First-principles data

| Crystal | Symmetry | System | Theory | Result | measured |
|---|---|---|---|---|---|
| chalcopyrite CuBS2 | - | substitutional As on the B site, 1/10 substitution | r2SCAN meta-GGA | lattice constant a 5.018 Å; lattice constant c 9.338 Å; mean distance from the doped site to its 4 nearest neighbours 2.411 Å; change in volume per atom 4.547 % | - |
| ordered Cd0.5Hg0.5Se0.5Te0.5 | P3m1 | substitutional Cl on the Se site (site 1 of 3), 1/9 substitution | r2SCAN meta-GGA | lattice constant a 4.542 Å; lattice constant c 21.99 Å; mean distance from the doped site to its 4 nearest neighbours 2.985 Å; change in volume per atom 1.554 % | - |
| BaRhSbO6 | P312 | substitutional S on the O site, 16.7% S substitution | r2SCAN meta-GGA | lattice constant a 5.404 Å; lattice constant c 5.962 Å; mean distance from the doped site to its 2 nearest neighbours 2.368 Å; change in volume per atom 7.870 % | - |
| ordered Sr0.5Ca0.5HfO3 | Imm2 | substitutional Zr on the Hf site, 1/6 substitution | r2SCAN meta-GGA | lattice constant a 5.767 Å; lattice constant b 8.051 Å; lattice constant c 5.734 Å; mean distance from the doped site to its 6 nearest neighbours 2.093 Å; change in volume per atom 0.296 % | - |
| GeSiN2O | Pc | - | HSE06 hybrid DFT | lattice constant a 5.088 Å; lattice constant b 8.141 Å; lattice constant c 5.669 Å | - |
| Mo3VSe3Te5 | P3m1 | substitutional Ga on the Mo site (site 2 of 3), 1/9 substitution | rVV10 | lattice constant a 3.539 Å; lattice constant c 27.47 Å; mean distance from the doped site to its 6 nearest neighbours 2.768 Å; change in volume per atom 1.782 % | - |
| calcium monoaluminate | P2_1/m | substitutional Cd on the Ca site, 1/4 substitution | HSE06 hybrid DFT | lattice constant a 5.548 Å; lattice constant b 3.754 Å; lattice constant c 7.046 Å; mean distance from the doped site to its 7 nearest neighbours 2.427 Å; change in volume per atom -0.318 % | - |
| Co2Ni2Cu | P-3m1 | - | DFT (PBEsol) | lattice constant a 2.465 Å; lattice constant c 10.02 Å; density 9.409 g/cm³; mean distance to the nearest neighbour 2.432 Å; mean distance from Co to its 12 nearest neighbours 2.444 Å | - |
| Heusler ScPd2In | Fm-3m | - | r2SCAN meta-GGA | lattice constant a 6.531 Å; density 8.885 g/cm³; mean distance to the nearest neighbour 2.828 Å; shortest distance between two atoms 2.828 Å | - |
| Ta3MoAs4P4 | Cm | substitutional Pb on the Ta site (next to 5 As, 3 P and 3 Ta), 1/9 substitution | r2SCAN meta-GGA | lattice constant a 9.065 Å; lattice constant b 3.398 Å; lattice constant c 13.47 Å; mean distance from the doped site to its 11 nearest neighbours 3.052 Å; change in volume per atom 2.466 % | - |
| HfZr2NbN4 | P4/mmm | substitutional Ti on the Zr site, 1/8 substitution | r2SCAN meta-GGA | lattice constant a 3.188 Å; lattice constant c 9.038 Å; mean distance from the doped site to its 6 nearest neighbours 2.202 Å; change in volume per atom -1.264 % | - |
| 4Ha-niobium(IV) selenide | - | substitutional Te on the Se site (site 1 of 4), 12.5% Te substitution | r2SCAN+D3(BJ) | lattice constant a 3.483 Å; lattice constant c 25.63 Å; mean distance from the doped site to its 3 nearest neighbours 2.793 Å; change in volume per atom 3.025 % | - |
| BSF | P21/m | Br substituting for S, 1 in 16 | r2SCAN+D3(BJ) | lattice constant a 4.933 Å; lattice constant b 3.130 Å; lattice constant c 6.062 Å; change in volume per atom 2.655 % | - |
| Ca2ScAg3 | P4/mmm | - | r2SCAN meta-GGA | lattice constant a 3.550 Å; lattice constant c 11.01 Å | - |
| CrRu2 | Pnma | - | DFT (PBEsol) | lattice constant a 5.144 Å; lattice constant b 4.007 Å; lattice constant c 7.465 Å; density 10.97 g/cm³; mean distance to the nearest neighbour 2.463 Å; shortest distance between two atoms 2.436 Å | - |
| WMo3CrC5 | Amm2 | substitutional Co on the Cr site, 1/5 substitution | r2SCAN meta-GGA | lattice constant a 2.790 Å; lattice constant b 2.880 Å; lattice constant c 24.79 Å; mean distance from the doped site to its 6 nearest neighbours 2.149 Å; change in volume per atom -0.039 % | - |
| Cs2KNiF6 | Fm-3m | - | r2SCAN meta-GGA | lattice constant a 8.914 Å | a = 8.93 Å (powder) |
| Ba2In2Bi2P | C2/m | substitutional Si on the Bi site, 1/8 substitution | r2SCAN meta-GGA | lattice constant a 13.15 Å; lattice constant b 4.349 Å; lattice constant c 8.591 Å; mean distance from the doped site to its 5 nearest neighbours 3.050 Å; change in volume per atom -1.802 % | - |
| WGa4 | Im-3m | - | r2SCAN meta-GGA | lattice constant a 5.844 Å | - |
| pyrochlore Y2V2O7 | - | substitutional Sc on the vanadium site, 1/8 substitution | r2SCAN meta-GGA | lattice constant a 10.03 Å; mean distance from the doped site to its 6 nearest neighbours 2.071 Å; change in volume per atom 1.130 % | - |
| NbPd6Sb | P4/mmm | - | r2SCAN meta-GGA | lattice constant a 5.671 Å; lattice constant c 3.928 Å; density 11.21 g/cm³; mean distance to the nearest neighbour 2.768 Å; mean distance from Nb to its 12 nearest neighbours 2.783 Å | - |
| Sc2Ni2O7 | Fd-3m | substitutional Dy on the Sc site, 1/8 substitution | DFT (PBEsol) | lattice constant a 9.466 Å; mean distance from the doped site to its 8 nearest neighbours 2.281 Å; change in volume per atom 1.339 % | - |
| SnGeSi2O8 | Pm | N substituting for O (site 2 of 8), 12.5% N | r2SCAN meta-GGA | lattice constant a 4.399 Å; lattice constant b 2.884 Å; lattice constant c 8.876 Å; mean distance from the doped site to its 3 nearest neighbours 1.860 Å; change in volume per atom 1.901 % | - |
| LiScAs2O7 | C2 | substitutional S on the O site (site 1 of 4), 1/21 substitution | r2SCAN meta-GGA | lattice constant a 7.014 Å; lattice constant b 8.500 Å; lattice constant c 4.879 Å; mean distance from the doped site to its 2 nearest neighbours 2.184 Å; change in volume per atom 2.751 % | - |